r²SCAN+rVV10 run on Cu2HfRuS5 in C2, #5 finished: max. atomic moment = 0.42 μB, saturation magnetic polarisation Js = 0.00 T, magnitude of the spin polarisation P at the Fermi energy = 3 %
r2SCAN run on Zn2Fe2Tc2O9 in P-3c1, #165 finished: max. atomic moment = 3.74 μB, saturation magnetic polarisation Js = 0.00 T, magnetic energy difference ΔE = E_other − EFM (lowest-energy other order) = -324.2 meV per magnetic atom
r2SCAN run on Fe3RhGe4 in R3, #146 finished: max. atomic moment = 2.23 μB, saturation magnetic polarisation Js = 0.00 T, magnitude of the spin polarisation P at the Fermi energy = 0.00 %, magnetic energy difference ΔE = E_other − EFM (lowest-energy other order) = -27 meV per magnetic atom
r2SCAN run on BaTaAg in Pmma, #51 (remark: the magnetic order is undecided) finished: max. atomic moment = 0.05 μB, saturation magnetic polarisation Js = 0.01 T, magnitude of the spin polarisation P at the Fermi energy = 0.00 %
r2SCAN run on U4Co4GaAl in Pmmm, #47 (remark: the magnetic order is undecided) finished: max. atomic moment = 1.53 μB, saturation magnetic polarisation Js = 0.00 T, magnitude of the spin polarisation P at the Fermi energy = 0.00 %
r2SCAN run on Ba2Sr5Ta4V2O21 in R32 (remark: the magnetic order is undecided) finished: max. atomic moment = 0.83 μB, saturation magnetic polarisation Js = 0.05 T, magnitude of the spin polarisation P at the Fermi energy = 100 %, magnetic energy difference ΔE = E_other − EFM (lowest-energy other order) = 0.0 meV per magnetic atom
r²SCAN+rVV10 run on BaMn2Sb2 in I4/mmm, #139 finished: max. atomic moment = 4.13 μB, saturation magnetic polarisation Js = 0.00 T, magnetic energy difference ΔE = E_other − EFM (lowest-energy other order) = -308 meV per magnetic atom; vs measured: ordered moment 3.83 μB (tetragonal ThCr2Si2-type, single crystal, for Mn, 6 K, single-crystal neutron diffraction)
r2SCAN run on Li2NiMn2AlO8 in C2/m, #12 finished: max. atomic moment = 2.52 μB, saturation magnetic polarisation Js = 0.00 T, magnetic energy difference ΔE = E_other − EFM (lowest-energy other order) = -2 meV per magnetic atom
r2SCAN run on LiAg2F6 in C2/c, #15 finished: max. atomic moment = 0.41 μB, saturation magnetic polarisation Js = 0.00 T, magnetic energy difference ΔE = E_other − EFM (lowest-energy other order) = -20 meV per magnetic atom
r²SCAN+U run on Fe3GaO6 in Ia-3, #206 finished: max. atomic moment = 3.96 μB, saturation magnetic polarisation Js = 0.00 T, magnetic energy difference ΔE = E_other − EFM (lowest-energy other order) = -82 meV per magnetic atom
r2SCAN run on Sc3O4 in Cc finished: max. atomic moment = 0.06 μB, saturation magnetic polarisation Js = 0.00 T, magnetic energy difference ΔE = E_other − EFM (lowest-energy other order) = 7 meV per magnetic atom
r²SCAN+rVV10 run on Ce2Co3P2N2 in Cmcm, #63 (remark: the magnetic order is undecided) finished: max. atomic moment = 1.65 μB, saturation magnetic polarisation Js = 0.06 T, magnitude of the spin polarisation P at the Fermi energy = 4 %, magnetic energy difference ΔE = E_other − EFM (lowest-energy other order) = -2 meV per magnetic atom
r2SCAN run on Y6CrGe in Amm2, #38 finished: max. atomic moment = 3.93 μB, saturation magnetic polarisation Js = 0.00 T, magnitude of the spin polarisation P at the Fermi energy = 0.00 %, magnetic energy difference ΔE = E_other − EFM (lowest-energy other order) = -87 meV per magnetic atom
r2SCAN run on Y4Ge in P-1, #2 finished: max. atomic moment = 0.33 μB, saturation magnetic polarisation Js = 0.00 T, magnitude of the spin polarisation P at the Fermi energy = 0.00 %, magnetic energy difference ΔE = E_other − EFM (lowest-energy other order) = -7 meV per magnetic atom
r²SCAN+rVV10 run on NiCo3S4 in C2/m, #12 finished: max. atomic moment = 1.10 μB, saturation magnetic polarisation Js = 0.00 T, magnitude of the spin polarisation P at the Fermi energy = 0.00 %
r2SCAN run on ZrCoRh2 in Cmcm, #63 finished: max. atomic moment = 1.92 μB, saturation magnetic polarisation Js = 0.00 T, magnitude of the spin polarisation P at the Fermi energy = 0.00 %, magnetic energy difference ΔE = E_other − EFM (lowest-energy other order) = -20 meV per magnetic atom
r2SCAN run on Fe6Ge2B in P-62m, #189 finished: max. atomic moment = 2.51 μB, saturation magnetic polarisation Js = 1.56 T, magnitude of the spin polarisation P at the Fermi energy = 72 %, magnetic energy difference ΔE = E_other − EFM (lowest-energy other order) = 38 meV per magnetic atom
r²SCAN+rVV10 run on CoGaNbS4 in Pnnm, #58 finished: max. atomic moment = 2.10 μB, saturation magnetic polarisation Js = 0.00 T, magnetic energy difference ΔE = E_other − EFM (lowest-energy other order) = -131 meV per magnetic atom
r2SCAN run on W4MnB4 in Immm finished: max. atomic moment = 2.72 μB, saturation magnetic polarisation Js = 0.00 T, magnitude of the spin polarisation P at the Fermi energy = 0.00 %, magnetic energy difference ΔE = E_other − EFM (lowest-energy other order) = -54 meV per magnetic atom
r2SCAN run on MgHfMn2 in Cm (remark: the magnetic order is undecided) finished: max. atomic moment = 3.77 μB, saturation magnetic polarisation Js = 0.01 T, magnitude of the spin polarisation P at the Fermi energy = 4 %
r²SCAN+U run on InTiF4 in Pnma (remark: the magnetic order is undecided) finished: max. atomic moment = 0.71 μB, saturation magnetic polarisation Js = 0.12 T, magnetic energy difference ΔE = E_other − EFM (lowest-energy other order) = 0.0 meV per magnetic atom
r²SCAN+rVV10 run on CrFe3As3 in P21/m finished: max. atomic moment = 2.80 μB, saturation magnetic polarisation Js = 0.00 T, magnitude of the spin polarisation P at the Fermi energy = 0.00 %, magnetic energy difference ΔE = E_other − EFM (lowest-energy other order) = -23 meV per magnetic atom
r²SCAN+U run on NiFe2SiO6 in P-1, #2 finished: max. atomic moment = 3.90 μB, saturation magnetic polarisation Js = 0.00 T, magnetic energy difference ΔE = E_other − EFM (lowest-energy other order) = -137 meV per magnetic atom
r²SCAN+U run on Cu2FeSc3O7 in R3m, #160 finished: max. atomic moment = 3.78 μB, saturation magnetic polarisation Js = 0.00 T, magnetic energy difference ΔE = E_other − EFM (lowest-energy other order) = -247 meV per magnetic atom